DFT results

According to PBEsol, AuCuSc2O4 [P-6m2] (at 9 GPa) has a cell volume per atom of 12.4 A^3/atom.
According to LDA, tungsten oxide (WO3) [Pm-3m] (+0.8% axial strain in the [001] direction) has a cell volume per atom of 13.7 A^3/atom. As measured, unstrained WO3 (P21/c) has a volume of 13.24 Å³/atom (diffraction).
According to PBE, Sn3C2Ge [C222_1] has a cell volume per atom of 20.1 A^3/atom.
According to LDA, WReS2Te2 [P-6m2] has a cell volume per atom of 20.4 A^3/atom.
According to PBEsol, hafnium titanium oxide (HfTi3O8) [P-4m2] has a cell volume per atom of 10.0 A^3/atom.
According to LDA, PbSb2Te4 [I-4m2] has a cell volume per atom of 33.4 A^3/atom.
According to PBEsol, AlAg intermetallic [C2/m] has a cell volume per atom of 17.0 A^3/atom. Experimentally, AlAg (R-3m) has a volume of 17.18 Å³/atom (diffraction).
According to PET-OMat-S (machine-learned potential), ideal beta-cristobalite GeO2 [Fd-3m] has a cell volume per atom of 21.2 A^3/atom. In experiments on GeO2 (P42/mnm), the volume is 9.21 Å³/atom (diffraction).
According to PET-MAD-S 1.6 (machine-learned potential), GaInPSb [R3m] (-1.6% axial strain in the [0001] direction) has a cell volume per atom of 26.9 A^3/atom.
At the PBEsol level, Cs2SnBr3I3 [R3m] ((11-20) biaxial strain, ε = +2%) shows a cell volume per atom of 40.8 A^3/atom.
At the LAK level, ZrTa3Si4 [Pm] shows a cell volume per atom of 16.0 A^3/atom.
At the PET-OMat-S (machine-learned potential) level, NiZnSn2 [P-3m1] (-1.5% biaxial strain in the (11-20) plane) shows a cell volume per atom of 19.4 A^3/atom.